We ran r2SCAN on NbO (Pm-3m) (-0.5% uniaxial strain along [111]) and found that its phonon-limited basal-plane resistivity at 300 K is 18.36 uOhm cm, its ρc (phonon-limited, 300 K) is 18.13 uOhm cm, its electron-phonon coupling constant λ is 0.519 and its mean free path le of conduction electrons at 300 K is 8.234 nm. When unstrained NbO (Pm-3m) is measured, the resistivity is 21 μΩ cm (295 K).
When CaCu₂Si (P6₃/mmc) is calculated with r2SCAN, the phonon-limited basal-plane resistivity at 300 K is 9.179 uOhm cm, the ρc (phonon-limited, 300 K) is 38.51 uOhm cm, the electron-phonon coupling constant λ is 0.365 and the mean free path le of conduction electrons at 300 K is 11.66 nm.
When Pt₂ZnAl (P4/mmm) is calculated with PBEsol, the phonon-limited basal-plane resistivity at 300 K is 6.656 uOhm cm, the ρc (phonon-limited, 300 K) is 4.039 uOhm cm, the electron-phonon coupling constant λ is 0.300 and the mean free path le of conduction electrons at 300 K is 26.86 nm.
We ran r2SCAN on Rh₄SiP (R3̄m) and found that its phonon-limited basal-plane resistivity at 300 K is 6.574 uOhm cm, its ρc (phonon-limited, 300 K) is 5.976 uOhm cm, its electron-phonon coupling constant λ is 0.314 and its mean free path le of conduction electrons at 300 K is 12.94 nm.
We ran r2SCAN on RhPt (P4/mmm) and found that its phonon-limited basal-plane resistivity at 300 K is 7.535 uOhm cm, its ρc (phonon-limited, 300 K) is 6.954 uOhm cm, its electron-phonon coupling constant λ is 0.516 and its mean free path le of conduction electrons at 300 K is 5.371 nm.
When Ti4SnC2Se (P-6m2) (on the lattice of Zr4SnC2Se) is calculated with r2SCAN, the phonon-limited basal-plane resistivity at 300 K is 47.68 uOhm cm, the electron-phonon coupling constant λ is 0.411 and the mean free path le of conduction electrons at 300 K is 3.529 nm.
We ran r2SCAN on HfZnNiAl (P63mc) and found that its phonon-limited basal-plane resistivity at 300 K is 54.11 uOhm cm, its ρc (phonon-limited, 300 K) is 62.58 uOhm cm, its electron-phonon coupling constant λ is 0.517 and its mean free path le of conduction electrons at 300 K is 4.196 nm.
We ran r2SCAN on CaZnCuGe2 (I-4m2) and found that its phonon-limited basal-plane resistivity at 300 K is 9.646 uOhm cm, its ρc (phonon-limited, 300 K) is 13.45 uOhm cm, its electron-phonon coupling constant λ is 0.217 and its mean free path le of conduction electrons at 300 K is 18.86 nm.